Compound	Space group	System	Functional	Remark	Longitudinal speed of sound in a polycrystal [km/s]	Transverse speed of sound in a polycrystal [km/s]	Elastic Debye temperature [K]	experiment
cubic GaSb	-	using the AlSb cell parameters	LDA	-	4.101	2.433	262.9	unstrained GaSb (F-43m): longitudinal speed of sound = 4.3 km/s, transverse speed of sound = 2.52 km/s, Debye temperature = 265 K
HfVSi	F-43m, #216	-	PET-OMat-S (machine-learned potential)	-	3.626	1.369	173.2	-
bcc W	-	-	GFN1-xTB (tight binding)	-	5.111	2.761	356.3	longitudinal speed of sound = 5.41 km/s (bulk (plate) velocity, drawn), transverse speed of sound = 2.89 km/s (ultrasonic), Debye temperature = 400 K (calorimetric, low-temperature limit)
β-LiAl	-	-	PET-OMAD-S (machine-learned potential)	-	7.096	4.248	558.2	-
Pb2HfTiO6	P4mm	-	PBE	-	4.254	2.240	310.2	-
CsBaI<sub>3</sub>	Pm-3m, #221	-	PET-OMat-S (machine-learned potential)	-	2.118	1.005	84.79	-
Ge-IV	-	-	PBE	-	4.441	2.613	307.5	Ge (Fd-3m): longitudinal speed of sound = 5.18 km/s (293 K), transverse speed of sound = 3.18 km/s (298 K, quasi-isotropic), Debye temperature = 374 K
MgCd3	Pm-3m	-	PET-MAD-S 1.6 (machine-learned potential)	-	3.070	1.332	162.0	-
TaSTe	F-43m, #216	using the ReSTe cell parameters	PET-OMat-S (machine-learned potential)	-	3.334	1.166	141.3	-
rock-salt GaN	Fm-3m	-	rev-vdW-DF2	-	7.494	4.498	692.8	GaN (P63mc): transverse speed of sound = 4.444 km/s (single crystal, average of measured single-crystal elastic constants); GaN (wurtzite, P63mc): longitudinal speed of sound = 8 km/s, Debye temperature = 600 K
Ca3NAs	Pm-3m	-	MACE-MPA-0 (machine-learned potential)	-	6.271	3.798	448.4	-
GaP	R-3m	-	PBEsol	-	5.991	3.569	432.2	GaP (F-43m): longitudinal speed of sound = 6.33 km/s, transverse speed of sound = 3.75 km/s, Debye temperature = 446 K (300 K)
CaSi<sub>2</sub>	P4<sub>1</sub>32, #213	-	r²SCAN	-	6.388	3.149	378.9	-
TiAs	F-43m, #216	-	r²SCAN	-	4.554	1.269	150.2	-
cubic TiB	-	using the TiC cell parameters	MACE-MPA-0 (machine-learned potential)	-	10.45	5.267	811.7	unstrained TiB (Pnma): Debye temperature = 662 K (calorimetric, traces of TiB2, low-temperature specific heat)
zinc-blende CuCl	F-43m	-	SevenNet-0 (machine-learned potential)	-	4.312	1.704	212.4	longitudinal speed of sound = 3.512 km/s (zincblende, Hill average from single-crystal stiffnesses, ultrasonic pulse), transverse speed of sound = 1.456 km/s (zincblende, Hill average from single-crystal stiffnesses, ultrasonic pulse), Debye temperature = 240 K (sphalerite, 300 K)
FeN	Fm-3m	-	MACE-MPA-0 (machine-learned potential)	not the ground state	4.803	2.788	450.7	-
Al<sub>4</sub>PAs<sub>2</sub>Sb	Pmm2, #25	-	PBE	-	5.745	3.297	376.5	-
B2 FeAl	-	-	PBEsol	-	7.534	4.313	632.0	-
elpasolite Cs<sub>2</sub>NaLaCl<sub>6</sub>	Fm-3m, #225	-	PBEsol	-	3.148	1.715	178.6	-
cubic SrSnO<sub>3</sub>	Pm-3m, #221	-	rigid-ion Morse (force field)	-	6.670	3.849	534.8	-
LiMn<sub>2</sub>Se<sub>4</sub>	Fd-3m, #227	-	SevenNet-0 (machine-learned potential)	-	3.150	1.536	184.8	-
Hf<sub>2</sub>SiN<sub>4</sub>	Fd-3m, #227	using the Ge<sub>2</sub>SiN<sub>4</sub> cell parameters	MACE-MPA-0 (machine-learned potential)	-	8.054	3.661	578.2	-
MgZrAgTl	F-43m, #216	-	PET-OMat-S (machine-learned potential)	-	3.471	1.567	190.2	-
L12 Pt<sub>3</sub>Ni	Pm-3m, #221	-	SevenNet-0 (machine-learned potential)	-	4.232	1.891	260.2	-
Na<sub>2</sub>NiF<sub>6</sub>	Fm-3m, #225	-	PET-OMat-S (machine-learned potential)	-	3.775	1.973	283.5	-
cubic antiperovskite Sr<sub>3</sub>SnO	-	-	PBE	-	4.385	2.734	296.1	-
SnSiO<sub>4</sub>	F-43m, #216	-	MACE-MPA-0 (machine-learned potential)	-	7.276	3.161	374.1	-
B2 FeCo	-	-	MACE-MPA-0 (machine-learned potential)	-	6.648	3.697	540.6	-
rock salt YN	Fm-3m, #225	-	PET-MAD-S 1.6 (machine-learned potential)	-	7.316	4.565	610.3	-
L12 Fe<sub>3</sub>Ge	-	-	CHGNet 0.3.0 (machine-learned potential)	-	3.943	1.550	230.6	-
Rb<sub>2</sub>TaNbO<sub>6</sub>	Fm-3m, #225	-	PET-OMAD-S (machine-learned potential)	-	7.081	4.124	578.6	-